B3LYP run on ordered Cd0.75Zn0.25O in Pmn21 finished: theoretical largest spacing between adjacent energy levels near the Fermi level = 1.638 eV, theoretical HOMO-LUMO gap = 1.638 eV; vs expt.: Cd0.75Zn0.25O (alloy, Fm-3m): optical gap = 2.8 eV
r2SCAN run on V2SiN2S2 in P-6m2, neutral Si on the S site, 28-atom cell (remark: doubtful: the moment doesn't fit the electron count, so bands are partly filled on this k-mesh) finished: total spin magnetic moment of the cell = 1.128 μB, largest single-site spin moment (m_max) = 0.247 μB
r2SCAN+SOC run on zirconium tungsten silicide Zr2WSi2 in P4/mbm, neutral missing Zr atom, 30-atom cell finished: electronic density of states near the Fermi level (within about 0.4 eV) = 0.409 states/eV per atom
HSE06 run on intermetallic Ti2W in I4/mmm, (110) slab, 9.0 Å film finished: theoretical E_g = 0.0 eV
r2SCAN run on ordered Mg0.5Zn0.5S in I-42d, (110) slab, 5.9 Å film finished: average distance from each atom to its closest neighbor = 2.300 Å, separation of the film's two opposite outermost atomic planes = 4.184 Å, shortest interatomic distance d_min = 2.237 Å
r2SCAN+SOC run on titanium palladium antimonide Ti5PdSb2 in C2/c, substitutional vanadium on the Ti site (6-fold site), 1 in 20 finished: electronic density of states near the Fermi level (within about 0.4 eV) = 1.079 states/eV per atom
r2SCAN+SOC run on La2RhAs2 in P63/mmc (remark: doubtful: it includes the strain energy of another functional's geometry) finished: formation energy = -1.5 eV per atom
r2SCAN run on lanthanum yttrium selenide LaY4Se5 in R-3m finished: lattice constant a = 4.101 Å, length of lattice vector c = 51.00 Å, calculated density = 5.965 g/cm3, average distance from each atom to its closest neighbor = 2.890 Å, shortest interatomic distance d_min = 2.857 Å
HSE06 run on Ag6Al5 in Cm, Ge substituting for Al (next to 4 Ag and 8 Al), 1 in 15 finished: electronic density of states near the Fermi level (within about 0.4 eV) = 0.272 states/eV per atom
r2SCAN+D4 run on Fr2LuAgBr6 in I4/mmm, S substituting for Br, 1 in 18 finished: total spin magnetic moment of the cell = 1 μB, largest single-site spin moment (m_max) = 0.557 μB
PBEsol run on lithium barium niobium oxide LiBa5Nb4O15 in R-3m, substitutional Ta on the Nb site (3-fold site), 1 in 4 finished: electronic density of states near the Fermi level (within about 0.4 eV) = 0.144 states/eV per atom
r2SCAN run on lithium cadmium germanide Li2CdGe in Fm-3m, neutral missing Ge atom, 32-atom cell finished: average outward displacement of the defect's nearest neighbors = 0.005 Å, displacement d_max of the most displaced host atom = 0.082 Å
PBEsol run on KTe (dipotassium ditelluride) in P63/mmc, (11-20) slab, 8.3 Å film finished: ionization potential (IP) = 3.8 eV
r2SCAN+SOC run on GaAl6P2As5 in Imm2, neutral interstitial Al, 28-atom cell, from the pure elements (remark: doubtful: it includes the strain energy of another functional's geometry) finished: formation energy E_f = 3.4 eV
HSE12 run on intermetallic Pd2NiAu in P4/mmm, (110) slab, 7.9 Å film finished: theoretical E_g = 0.0 eV
PBEsol run on Al2C in P63/mmc, neutral Al-on-C antisite, 54-atom cell finished: electronic density of states near the Fermi level (within about 0.4 eV) = 0.179 states/eV per atom